First-principles data

r²SCAN+rVV10 gives C6H14N4 [P21/c] a V/N of 7.5 Å3/atom.
r²SCAN+U gives CoCr<sub>2</sub>O<sub>4</sub> spinel a V/N of 10.4 Å3/atom. Experimentally, CoCr2O4 (Fd-3m) has a volume of 10.34 Å³/atom (diffraction).
DFT (r2SCAN) predicts that Se4 Si1 Zn2 [I-42m, #121] has a V/N of 24.0 Å3/atom.
r²SCAN+rVV10 gives Ge1 Sc2 Te4 [C2/m, #12] a V/N of 29.5 Å3/atom.
DFT (r2SCAN) predicts that shandite-type Ni3Sn2S2 [R-3m] has a V/N of 16.3 Å3/atom. In experiments on it, the volume is 16.19 Å³/atom (diffraction).
optB86b-vdW gives Au<sub>2</sub>Sb<sub>3</sub> (gold antimonide) [R-3m, #166] a V/N of 24.4 Å3/atom.
DFT (r2SCAN) gives Ba<sub>4</sub>Nd<sub>2</sub>Cu<sub>6</sub>O<sub>13</sub> (barium neodymium copper oxide) [Pmmm, #47] a V/N of 14.3 Å3/atom.
DFT (r2SCAN) predicts that alpha-cristobalite GeO<sub>2</sub> has a V/N of 14.7 Å3/atom. When GeO2 (P42/mnm) is measured, the volume is 9.21 Å³/atom (diffraction).
r²SCAN+rVV10 gives Br1 I2 Si1 [Pnma, #62] a V/N of 39.0 Å3/atom.
DFT (r2SCAN) predicts that Ge1 Hg1 K2 Se4 [I-42m, #121] has a V/N of 28.0 Å3/atom.
DFT (r2SCAN) predicts that Y<sub>15</sub>C<sub>19</sub> (yttrium carbide) [P4/mnc, #128] has a V/N of 15.2 Å3/atom.
r²SCAN+rVV10 gives Ag1 B1 Hg2 Se4 [I-4, #82] a V/N of 23.7 Å3/atom.
DFT (r2SCAN) gives NaBO2 [R-3c] a V/N of 10.7 Å3/atom. Experimentally, NaBO2 (R-3c) has a volume of 11.08 Å³/atom (diffraction).
DFT (PBEsol) predicts that intermetallic Zr<sub>5</sub>Sn<sub>3</sub> [P6<sub>3</sub>/mcm, #193] has a V/N of 22.1 Å3/atom.
DFT (r2SCAN) predicts that Ta3Fe7NiPt [P3m1] has a V/N of 13.1 Å3/atom.
DFT (r2SCAN) predicts that intermetallic ScMgNb [P4/nmm, #129] has a V/N of 21.7 Å3/atom.
hybrid DFT (HSE06) gives CoPt<sub>3</sub>O<sub>6</sub> (cobalt platinum oxide) [Cmmm, #65] a V/N of 11.0 Å3/atom.
DFT (r2SCAN) predicts that K3SiTe3 [C2/m] has a V/N of 37.8 Å3/atom. As measured, it has a volume of 37.13 Å³/atom (diffraction).
DFT (r2SCAN) predicts that intermetallic ThNi<sub>2</sub> [Cmmm, #65] has a V/N of 18.1 Å3/atom. In experiments on ThNi2 (P6/mmm), the volume is 17.47 Å³/atom (diffraction).
DFT (PBEsol) gives Sr2CdAs2 [Cmc21] a V/N of 28.0 Å3/atom. Experiment gives it a volume of 28.52 Å³/atom (150 K, diffraction).
DFT (r2SCAN) gives Mn<sub>3</sub>ZnN antiperovskite a V/N of 12.3 Å3/atom. Measurements on Mn3ZnN (Pm-3m) find a volume of 11.88 Å³/atom (diffraction).
DFT (r2SCAN) predicts that Pd<sub>6</sub>CuTe (palladium copper telluride) [C2/m, #12] has a V/N of 15.4 Å3/atom.
DFT (r2SCAN) gives PbZrO<sub>4</sub> (lead zirconium oxide) [P2/c, #13] a V/N of 13.1 Å3/atom.
DFT (r2SCAN) gives orthorhombic MgSiN<sub>2</sub> [Pna2<sub>1</sub>, #33] a V/N of 10.6 Å3/atom.